When undoped BaSrZnWO6 (Fm-3m) is measured, the band gap is 3.5 eV (powder, 295 K, diffuse reflectance). A random alloy of BaSrZnWO6 [Fm-3m] was studied in HSE (remark: The cell didn't keep the structure that is given, since the atoms of one kind of site moved 0.11 Å together, so its values are those of a distorted form), where its calculated SOC-corrected band gap equals 4.44 eV and its calculated smallest direct band-gap energy E_g,dir equals 4.60 eV. A configurationally random alloy of ZnS₀.₂₅₅Se₀.₇₄₅ [F4̄3m, #216] was studied in HSE, where its calculated SOC-corrected band gap equals 2.50 eV and its calculated band gap bowing parameter equals 0.35 eV. A configurationally random alloy of Al₀.₅₀₈In₀.₄₉₂P [F4̄3m, #216] was studied in HSE, where its calculated SOC-corrected band gap equals 2.28 eV, its calculated smallest direct band-gap energy E_g,dir equals 2.64 eV and its calculated band gap bowing parameter equals 0.12 eV. A configurationally random alloy of Si₀.₀₇₁Ge₀.₉₂₉O₂ [P4₂/mnm, #136] was studied in HSE, where its calculated SOC-corrected band gap equals 3.92 eV and its calculated band gap bowing parameter equals 1.55 eV. Within HSE, a random alloy of WTe1.933S0.067 [P63/mmc] is found to have a calculated SOC-corrected band gap of 1.07 eV, a calculated smallest direct band-gap energy E_g,dir of 1.37 eV and a calculated band gap bowing parameter of 0.58 eV. Within HSE, a configurationally random alloy of Cu₂Cd₀.₅Mg₀.₅SiSe₄ [Pmn2₁, #31] is found to have a calculated SOC-corrected band gap of 1.79 eV and a calculated band gap bowing parameter of 0.12 eV. Within HSE, a random alloy of Mg0.492Ca0.508S [Fm-3m] is found to have a calculated SOC-corrected band gap of 3.80 eV and a calculated band gap bowing parameter of -0.91 eV. A configurationally random alloy of Al₀.₈₈₉Ga₀.₁₁₁Sb [F4̄3m, #216] was studied in HSE, where its calculated SOC-corrected band gap equals 1.51 eV, its calculated smallest direct band-gap energy E_g,dir equals 2.09 eV and its calculated band gap bowing parameter equals 0.03 eV.